Ti<sub>3</sub>CN<sub>2</sub> in P-3m1 | GGA-PBE | average DOS within approximately ±0.4 eV of the Fermi level: 0.377 states/eV per atom
LaMnCoGe (lanthanum manganese cobalt germanide) in R3m | DFT-LDA | average DOS within approximately ±0.4 eV of the Fermi level: 0.851 states/eV per atom | spin polarisation of the electronic states near the Fermi level: -10.33 % | maximum spin magnetic moment on a single atom: 2.006 μ_B
AgAl intermetallic in P-3m1 | GGA-PBE | V/N: 17.1 Å³ per atom; vs expt.: AgAl (R-3m): volume = 17.18 Å³/atom (diffraction)
Mo5Se7Te3 in Cm | PBE+D3(BJ) | mean spacing of neighbouring layers: 6.520 Å
GdFe<sub>2</sub>Sb<sub>2</sub> (gadolinium iron antimonide) in I4/mmm, (101) slab, 7.5 Å film | GGA-PBE | computed bandgap energy: 0.00 eV
Pb6Sn4Se3STe6 in C2 | GGA-PBEsol | formation energy referenced to the Imm2 phases of Pb<sub>3</sub>Sn<sub>2</sub>Se<sub>2</sub>Te<sub>3</sub> and Pb<sub>3</sub>Sn<sub>2</sub>S<sub>2</sub>Te<sub>3</sub>: 0.349 meV/atom
B1 AlN | r²SCAN | computed min. direct gap: 6.624 eV; vs expt.: AlN (F-43m): smallest direct gap = 5.93 eV (film, spectroscopic ellipsometry)
PtPd2 in I4/mmm | PW91 | average DOS within approximately ±0.2 eV of the Fermi level: 2.083 states/eV per atom | mean Fermi velocity ⟨v<sub>F</sub>⟩: 2.872 10⁵ m/s